Computed values

Q: What does GGA-PBEsol give for AlAu$_2$Cu (I-4m2) (remark: without LO-TO splitting)?
A: The top zone-centre optical mode is 228 cm^-1.

Task: estimate the HSE result for a sheet of ScSbSe2Te (+1% biaxial strain in its plane).
Answer: calculated E$_g$ (direct) 1.129 eV

Q: What does SevenNet-0 (machine-learned potential) give for In2SbAs (P-4m2)?
A: The second-order elastic constant C$_{44}$ is 15.23 GPa, the ν (Hill average) is 0.353, the empirically estimated Vickers hardness is 1.982 GPa, the isotropic aggregate V$_P$ is 3.284 km s⁻¹, the aggregate shear-wave velocity V$_S$ is 1.564 km s⁻¹ and the θ$_D$ from elastic constants is 163.3 K.

Q: What does PET-OMat-S (machine-learned potential) give for In$_3$Li (Pm-3m)?
A: The lowest zone-center optical phonon frequency (negative if imaginary) is 57.95 cm^-1.

Task: estimate the PET-OMAD-S+D3(BJ) (machine-learned potential) result for InN$_4$Sc$_2$Y (I-4m2) (biaxially strained by +1.5% in the (001) plane).
Answer: atomic volume 12 A^3/atom

Task: estimate the r²SCAN result for Ba$_2$CrMoO$_6$ (I4/mmm).
Answer: largest single-site spin moment (m$_{max}$) 2.670 μ_B

Q: What does GGA-PBE give for indium (C2/m)?
A: The electronic DOS in a window of about ±0.4 eV centered on the Fermi energy is 0.494 states/eV per atom and the total-energy difference E − E_Pm-3m is -69.88 meV per atom.

Q: What does DFT-LDA give for HfSiP2Br2 (Pm) (at 0.5 GPa) (remark: doubtful: the gap is so narrow that the bands may be crossed or inverted)?
A: The calculated band gap is 0.1 eV.

Q: What does r²SCAN give for titanium orthosilicate (Cc) (remark: doubtful)?
A: The orientationally averaged effective hole mass (harmonic average) is 1.649 m0.

Q: What does HSEsol give for a sheet of Bi2Te3?
A: The valence band maximum below the vacuum level is 5.9 eV.

Q: What does GGA-PBE give for FeO$_3$Sc (R-3)?
A: The atomic volume is 11 A^3/atom.

Q: What does PET-OMAD-S+D3(BJ) (machine-learned potential) give for Al$_2$N$_5$Sc$_3$ (R-3m) ((0001) in-plane biaxial strain of +2.4%, no out-of-plane cell relaxation)?
A: The energy difference ΔE with respect to the unstrained lattice is 19.45 meV per atom and the direction-averaged in-plane stress σ$_{ip}$ (positive for tension) is 12.76 GPa.

Task: estimate the PBE0@PBE result for Li2TaNbO6 (R-3) (+4.5% biaxial strain in the (0001) plane).
Answer: calculated band gap 5.2 eV

Task: estimate the DFT-LDA result for orthorhombic nickel monosilicide (Pnma) (biaxially strained by -1.6% in the (010) plane).
Answer: electronic DOS in a window of about ±0.2 eV centered on the Fermi energy 0.234 states/eV per atom and direction-averaged in-plane stress σ$_{ip}$ (positive for tension) -3.202 GPa

Measurements on unstrained Mo2BC (Cmcm) find a density of 8.74 g/cm³ (from unit cell).
Task: estimate the GGA-PBEsol result for molybdenum borocarbide (I-4m2) (biaxially strained by +2% in the (001) plane).
Answer: lattice parameter a 3.162 Å, cell length c 16.11 Å, ρ$_{calc}$ 8.852 g cm⁻³, mean nearest-neighbor separation 2.087 Å, minimum distance from Mo to its nearest neighbors 2.285 Å and longest Mo bond length in the first coordination shell 2.406 Å

Task: estimate the DFT-LDA result for ZrMoO5 (I4mm) (at 8 GPa) (remark: doubtful).
Answer: orientationally averaged effective hole mass (harmonic average) 1.523 m0

Q: What does GGA-PBEsol give for Ca$_3$GaN$_3$ (P4/mmm)?
A: The heat of formation is -0.8 eV atom⁻¹.

Task: estimate the GGA-PBE result for Fe$_3$Mg$_8$Sn (P6$_3$cm).
Answer: calculated E$_g$ sampled on the k-grid (possibly larger than the full-zone gap, set to 0 when less than 0.1 eV) 0.00 eV

Q: What does WC give for K$_2$NbO$_6$Ta (P4/mmm) (P = 8 GPa) (remark: doubtful)?
A: The electron effective mass is 0.39 m0.

Q: What does DFT-LDA give for dinickel germanide (P6$_3$/mmc)?
A: The atomic volume is 11 A^3/atom.

Task: estimate the GGA-PBE result for Fe$_2$NiPt (C2/m).
Answer: atomic volume 13 A^3/atom

Q: What does LAK give for Al$_2$CuIr (P4/mmm) (P = 2 GPa)?
A: The electronic DOS in a window of about ±0.2 eV centered on the Fermi energy is 0.253 states/eV per atom and the Fermi-surface average of v$_F$ is 7.022 10⁵ m/s.

Task: estimate the GGA-PBE result for FeNiO2 (P3m1) (-3.6% biaxial strain in the (0001) plane, other dimensions held).
Answer: mean nearest-neighbor separation 2.071 Å, minimum distance from Fe to its nearest neighbors 2.080 Å and longest Fe bond length in the first coordination shell 2.095 Å

Q: What does r²SCAN give for O$_2$PbSV (P4/mmm) (P = 9 GPa)?
A: The magnetization M is 0.2 μ_B/atom.

Q: What does DFT-LDA give for lithium zirconium nitride (P-3m1)?
A: The one-third of the trace of the high-frequency dielectric tensor is 7.689, the directionally averaged long-wavelength refractive index is 2.773 and the birefringence n$_∥$ − n$_⊥$ relative to the optic axis is -0.628.

Task: estimate the PBEsol+D3 result for a 2D slab of GeI$_4$Sn (strained +0.75% along both in-plane axes).
Answer: calculated E$_g$ (direct) 2.362 eV

Q: What does GGA-PBEsol give for O$_8$SiSn$_3$ (R-3) (biaxially strained by -1% in the (0001) plane)?
A: The electron effective mass is 0.19 m0.

Q: What does MACE-MPA-0 (machine-learned potential) give for wurtzite GeSi ((0001) in-plane biaxial strain of +3.6%, no out-of-plane cell relaxation)?
A: The lowest zone-center optical phonon frequency (negative if imaginary) is 89.58 cm^-1.

Task: estimate the SevenNet-l3i5 (machine-learned potential) result for As$_2$CoCuSi$_2$ (R3m).
Answer: bulk modulus B 133 GPa

When HfN (Fm-3m) is measured, the volume is 11.53 Å³/atom (diffraction).
Q: What does WC give for rock-salt HfN (Fm-3m)?
A: The atomic volume is 11 A^3/atom.

Q: What does GGA-PBE give for C$_5$Hf$_4$Zr (R-3m) (biaxially strained by -2% in the (0001) plane)?
A: The strain perpendicular to the (0001) plane is 1.080 %.

Q: What does GGA-PBEsol give for AlGa$_2$In$_3$P$_6$ (P3m1) (biaxially strained by -2.4% in the (0001) plane)?
A: The strain perpendicular to the (0001) plane is 1.367 %.